F3 K1 Mo1 O3 Rb2 in R3, rhombohedral, wavelength: 1064 | crystal optics for second-harmonic generation (r2SCAN's bands, shifted to HSE06's gap) | optical anisotropy Δn (1064 nm) 0.051 | shortest wavelength generated by phase-matched frequency doubling 277 nm
Rb2LiVO4 in Cmc21, wavelength: 1064 | crystal optics for second-harmonic generation (r2SCAN's bands, shifted to HSE06's gap) | optical anisotropy Δn (1064 nm) 0.023 | shortest wavelength generated by phase-matched frequency doubling 553 nm
K1 P2 Re1 in P63/mmc, hexagonal | an independent-particle absorption spectrum (r2SCAN+rVV10, shifted to G0W0's gap) | optical anisotropy Δn (1064 nm) 1.240 | refractive index at a wavelength of 1064 nm 3.83 | calculated energy of the absorption threshold above the fundamental gap 0.12 eV
Ca1 Li2 O4 Ti1 in I-42m, tetragonal, wavelength: 1064 | crystal optics for second-harmonic generation (r2SCAN's bands, shifted to HSE06's gap) | optical anisotropy Δn (1064 nm) 0.006
Ca2 N6 Si3 Zn1 in P1, triclinic, wavelength: 1064 | crystal optics for second-harmonic generation (PBE's bands, shifted to HSE06's gap) | optical anisotropy Δn (1064 nm) 0.042 | shortest wavelength generated by phase-matched frequency doubling 574 nm
Rb2KPOS3 in Cm, wavelength: 1064 | crystal optics for second-harmonic generation (r2SCAN's bands, shifted to HSE06's gap) | optical anisotropy Δn (1064 nm) 0.102 | shortest wavelength generated by phase-matched frequency doubling 324 nm
rhombohedral BN, wavelength: 1064 | crystal optics for second-harmonic generation (r2SCAN's bands, shifted to HSE06's gap) | optical anisotropy Δn (1064 nm) 0.465 | shortest wavelength generated by phase-matched frequency doubling 228 nm; vs experimental value: BN (hexagonal layered (hBN), P63/mmc): size of the birefringence = 0.9 (single crystal, at 250 nm, optically negative, imaging spectroscopic ellipsometry)
Ag1 K1 P1 Rb1 S4 in I-4, tetragonal, wavelength: 1064 | crystal optics for second-harmonic generation (r2SCAN's bands, shifted to HSE06's gap) | optical anisotropy Δn (1064 nm) 0.074 | shortest wavelength generated by phase-matched frequency doubling 536 nm